Compound & Space group & Method & Shear elastic modulus [GPa] & Young's modulus [GPa] & Lateral contraction ratio ν & Calculated density [g/cm3] & Bulk modulus −V(∂P/∂V) [GPa] & Universal elastic anisotropy index & experiment \\
\hline
orthorhombic Zn₂PdCa₂ & No. 71 & DFT (r2SCAN) & 21.9 & 57.8 & 0.32 & 4.84 & 50.2 & 1.5 & - \\
trigonal Zn₆Cu₂Ni & No. 164 & DFT (r2SCAN) & 41.9 & 113 & 0.35 & 8.37 & 125 & 8.6 & - \\
tetragonal Pt₂NbTi & No. 123 & DFT (r2SCAN) & 107 & 278 & 0.30 & 14 & 228 & 1.0 & - \\
Ba2Rh2Ir3B4 & Fmmm & DFT (r2SCAN) & 90.5 & 232 & 0.28 & 11 & 172 & 0.24 & - \\
rock-salt SnSe & Fm-3m & r2SCAN+rVV10 & 32.9 & 82.5 & 0.25 & 6.13 & 56.1 & 2.1 & SnSe (Pnma): Poisson's ratio = 0.37 (ultrasonic pulse echo), bulk modulus = 31 GPa (isothermal); SnSe (orthorhombic, Pnma): density = 6.179 g/cm³ (300 K); SnSe (α, Pnma): shear modulus = 16 GPa, Young's modulus = 39 GPa \\
orthorhombic Be₂Zn₂K₂Si₃O₁₁ & No. 74 & DFT (r2SCAN) & 49.6 & 129 & 0.30 & 3.32 & 106 & 0.26 & - \\
tetragonal Ga₃AuMg₄ & No. 123 & DFT (r2SCAN) & 19.1 & 52.1 & 0.36 & 5.73 & 62.0 & 4.3 & - \\
hexagonal Sn₂Zn₃PtNi & No. 194 & DFT (r2SCAN) & 47.1 & 125 & 0.32 & 9.57 & 118 & 0.25 & - \\
Sr4CuIn3 & Pmm2 & DFT (r2SCAN) & 14.7 & 37.2 & 0.26 & 4.57 & 25.3 & 0.86 & - \\
Hg4ZnTe5 & R3m & r2SCAN+rVV10 & 14.5 & 39.3 & 0.35 & 7.49 & 44.5 & 1.1 & - \\
monoclinic C₁₃H₁₂O₃ & No. 4 & r2SCAN+rVV10 & 5.9 & 15.2 & 0.29 & 1.38 & 11.4 & 1.1 & - \\
orthorhombic Pt₂PdNiO₆ & No. 65 & r2SCAN+U & 68.1 & 185 & 0.36 & 9.75 & 218 & 1.8 & - \\
tetragonal SnAg₃Te₄ & No. 121 & r2SCAN+rVV10 & 9.0 & 25.4 & 0.41 & 6.16 & 46.6 & 1.3 & - \\
trigonal VCa₂O₃ & No. 164 & r2SCAN+U & 92.8 & 227 & 0.22 & 4.03 & 137 & 0.17 & - \\
orthorhombic WAl₂MnO₈ & No. 65 & r2SCAN+U & 135 & 337 & 0.25 & 6.05 & 218 & 1.5 & - \\
FeCoZnGe & I-4m2 & DFT (r2SCAN) & 65.1 & 171 & 0.31 & 8.72 & 151 & 0.80 & - \\
tetragonal Pd₄La₂P₃ & No. 119 & DFT (r2SCAN) & 49.9 & 132 & 0.33 & 7.77 & 127 & 0.18 & - \\
La5Sn2Ge & Pbam & DFT (r2SCAN) & 24.6 & 63.1 & 0.28 & 6.22 & 47.8 & 0.59 & - \\
La2Au3Sn & Pmm2 & DFT (r2SCAN) & 28.1 & 75.2 & 0.34 & 10.9 & 71.7 & 0.46 & - \\
rhombohedral Hf₂InC (hafnium indium carbide) & No. 160 & DFT (r2SCAN) & 97.5 & 236 & 0.21 & 11.4 & 136 & 0.12 & Hf2InC (P63/mmc): density = 11.57 g/cm³ (theoretical density from lattice parameters) \\
Mg5CrRh6 & Immm & DFT (r2SCAN) & 72.1 & 184 & 0.28 & 7.56 & 138 & 0.21 & - \\
Ag3Zn4Al4 & P-1 & DFT (r2SCAN) & 21.5 & 59.8 & 0.39 & 6.64 & 85.6 & 3.8 & - \\
rhombohedral InAuO₂ & No. 166 & DFT (r2SCAN) & 35.9 & 99.1 & 0.38 & 9.67 & 132 & 3.1 & - \\
orthorhombic TiScN & No. 62 & DFT (r2SCAN) & 47.5 & 127 & 0.34 & 4.15 & 128 & 15 & - \\